| Crystal | Symmetry | System | observed | Method | Result |
|---|---|---|---|---|---|
| MnS | Cmc2₁, No. 36 | - | MnS (F-43m): volume = 21.95 Å³/atom (diffraction) | MACE-MPA-0+D3(BJ) (machine-learned potential) | volume 20.9 Å³ per atom |
| GeNb₂S | Imm2, No. 44 | - | - | GGA-PBE | mean Fermi velocity 3.351 10⁵ m/s |
| AgI | Fm3̄m, No. 225 | - | AgI (P6mm): volume = 34.45 Å³/atom (diffraction) | PBE+D3 | volume 28.4 Å³ per atom |
| CdGeS2 | I4/mcm | +3.6% biaxial strain in the (001) plane, other dimensions held | - | optB88-vdW | density of states at the Fermi level 0.398 states/eV per atom; energy relative to the unstrained cell 5.342 meV/atom; mean in-plane stress, positive in tension 0.807 GPa |
| MoNb₃W₄ | Cmm2, No. 35 | -2% isotropic strain within the (001) plane | - | vdW-DF | calculated band gap 0.00 eV |
| NbO₆Sr₂Ti | P4/mmm, No. 123 | P = 8 GPa | - | GGA-PBEsol | density of states within about 0.2 eV of the Fermi level 0.180 states/eV per atom |
| Al₂Sn | P6₂22, No. 180 | - | - | RPBE | calculated band gap 0.00 eV |
| ordered TlGaS₀.₂₅Se₁.₇₅ | Pm, No. 6 | - | - | rev-vdW-DF2 | volume 27.5 Å³ per atom |